At the DFT-LDA level, FeRh3Bi12 (R-3) shows a mass density of 11.13 g/cm³ and a total density of states (TDOS) at EF of 0.57 per eV per atom.
According to r2SCAN meta-GGA, CsCl-type RhIn (Pm-3m) has a total magnetic moment per atom of 0.00 Bohr magnetons per atom.
According to r2SCAN meta-GGA, Sc2IrO6 (P321) has a shear modulus μ of 69 GPa and a Young's modulus of elasticity of 182 GPa.
At the HSE06 hybrid DFT level, ZnBeWMoN4 (R3m) shows a calculated smallest valence-to-conduction band separation at the same k-point of 1.55 eV.
According to r2SCAN meta-GGA, Dy2Mo3Si4 (P2_1/c) has a shear modulus μ of 106 GPa and a Young's modulus of elasticity of 263 GPa.
According to r2SCAN meta-GGA, MgAu (I4_1/amd) has an average volume per atom of 17.5 Å³ per atom. Measurements on MgAu (Pm-3m) find a volume of 17.31 Å³/atom (diffraction).
At the r²SCAN+rVV10 level, Al2RhSe5 (Cmcm) shows a mass density of 4.67 g/cm³, an E_hull (compound itself excluded from the hull) of 106 meV per atom, an atomisation energy per atom of 4.07 eV/atom and a total density of states (TDOS) at EF of 0.19 per eV per atom.
According to r2SCAN meta-GGA, La2MgIn (F-43m) has a heat of formation of -0.40 eV/atom.
At the r²SCAN+U level, KCuVF7 (C2/c) shows an average volume per atom of 14.3 Å³ per atom.
According to GGA-PBEsol, NbCo3P2 (Pmmn) (remark: the magnetic order is undecided) has a total magnetic moment per atom of 0.18 Bohr magnetons per atom.
At the GGA-PBEsol level, Co2PdZn2 (I4/mmm) shows a total magnetic moment per atom of 0.00 Bohr magnetons per atom.
At the r2SCAN meta-GGA level, Ni2Pd16B3 (C2/m) (remark: the magnetic order is undecided) shows a maximum atomic magnetic moment μ_max of 0.86 Bohr magnetons, a magnetisation μ0M of 0.00 T, an abs(P(EF)) of 0.00 % and an energy of the lowest non-ferromagnetic order relative to the ferromagnetic state of -1 meV per magnetic atom.
At the r2SCAN meta-GGA level, PbNdMgOsO6 (P2_1) (remark: 4f moments left out) shows a maximum atomic magnetic moment μ_max of 1.31 Bohr magnetons, a magnetisation μ0M of 0.00 T and an energy of the lowest non-ferromagnetic order relative to the ferromagnetic state of -42 meV per magnetic atom.
According to r2SCAN meta-GGA, CsLiFeCrV2O9 (P2_1/m) has a shear modulus μ of 28 GPa and a Young's modulus of elasticity of 73 GPa.
At the HSE06 with spin-orbit coupling level, ordered Sn0.5Ge0.5S (P2_1) shows an offset of the lowest direct bandgap above the fundamental bandgap (HSE06 hybrid functional with spin–orbit interaction) of 0.10 eV and a SOC-induced band gap narrowing (HSE06) of 0.06 eV.
At the r²SCAN+rVV10 level, the (10-2) surface of Cr2Se2S (C2/c) shows an ionization potential of 5.55 eV.